First-principles data

Ca2 Co1 N2 Ni1 (Pmmm, #47) was studied in r2SCAN, where its volume equals 15 Å³/atom.
Within r²SCANh, Al1 Bi17 In6 O36 (P1, #1) is found to have a volume of 16 Å³/atom.
Within r2SCAN, Cu2 Pd1 Ti2 (P4/nmm, #129) is found to have a volume of 14 Å³/atom.
Al2 Fe3 Si1 (P-3m1, #164) was studied in r2SCAN, where its volume equals 11 Å³/atom.
Hg2Cd2ZnTe5 (I-4m2) was studied in r2SCAN, where its volume equals 34 Å³/atom.
Within r²SCANh, Bi1 In7 Mg16 N32 P8 (Cm, #8) is found to have a volume of 12 Å³/atom.
Within r2SCAN, orthorhombic bismuth metasilicate (Cmc2_1, #36) is found to have a volume of 14 Å³/atom.
Ni7 Tc3 (C2/m, #12) was studied in r2SCAN, where its volume equals 12 Å³/atom.
Within r2SCAN, C3 Hf1 Nb2 (C2/m, #12) is found to have a volume of 12 Å³/atom.
Within r²SCAN+rVV10, In3 Mg6 Pd1 (P4/mmm, #123) is found to have a volume of 21 Å³/atom.
Within r2SCAN, In1 Mg5 Sc2 (Amm2, #38) is found to have a volume of 22 Å³/atom.
As1 N3 Th3 (R-3, #148) was studied in HSE06, where its volume equals 22 Å³/atom.
Ta3Ga (P42/n) was studied in r2SCAN, where its volume equals 17 Å³/atom.
Ge1 Na2 Se3 (P2_1/c, #14) was studied in r2SCAN, where its volume equals 27 Å³/atom.
Within r²SCAN+rVV10, LiSO3F (C2/m) is found to have a volume of 12 Å³/atom. As measured, it has a volume of 13.50 Å³/atom (diffraction).
Within r2SCAN, Fe1 Ge1 Mn4 (P-6m2, #187) is found to have a volume of 14 Å³/atom.
Ag3 O12 V4 (P1, #1) was studied in r²SCAN+U, where its volume equals 13 Å³/atom.
Within r²SCAN+rVV10, titanium monotelluride (P6_3/mmc, #194) is found to have a volume of 23 Å³/atom. Experimentally, it has a volume of 20.34 Å³/atom (diffraction).
Within r²SCAN+rVV10, B1 Os6 Pa2 (Fm-3m, #225) is found to have a volume of 15 Å³/atom.
Mn4 Nd1 Si2 (Cmmm, #65) was studied in r2SCAN, where its volume equals 17 Å³/atom.
N16 Pa15 Zr1 (Im-3m, #229) was studied in r2SCAN, where its volume equals 15 Å³/atom.
Ag1 In5 Rh6 (Cmmm, #65) was studied in r2SCAN, where its volume equals 16 Å³/atom.
Within r2SCAN, Fe2 Ga1 Si1 (P4/mmm, #123) is found to have a volume of 11 Å³/atom.
Within optB86b-vdW, S1 Se1 Sn2 (Pmc2_1, #26) is found to have a volume of 26 Å³/atom.
Cd7 Hg24 Se32 Ti1 (Cm, #8) was studied in r²SCAN+rVV10, where its volume equals 29 Å³/atom.
Ag3 Ca1 Ga2 (Cmmm, #65) was studied in r2SCAN, where its volume equals 19 Å³/atom.
Within r2SCAN, Pt3 Sc2 Si2 (Pbam, #55) is found to have a volume of 16 Å³/atom. In the lab, Pt3 Sc2 Si2 (Pbam) shows a volume of 15.87 Å³/atom (298 K, diffraction).
Sc2Mg (Cmcm) was studied in PBEsol, where its volume equals 23 Å³/atom.
Within HSE06, monoclinic iron phosphate is found to have a volume of 14 Å³/atom. Experiment gives it a volume of 13.69 Å³/atom (295 K, diffraction).
Within r2SCAN, Ca3Ag2Ga9 (Pmmn) is found to have a volume of 19 Å³/atom.
HoNiHg (P-62m) was studied in r2SCAN, where its volume equals 19 Å³/atom.
Within r²SCANh, Cu6 S42 Si5 Ti1 Y18 (R3, #146) is found to have a volume of 20 Å³/atom.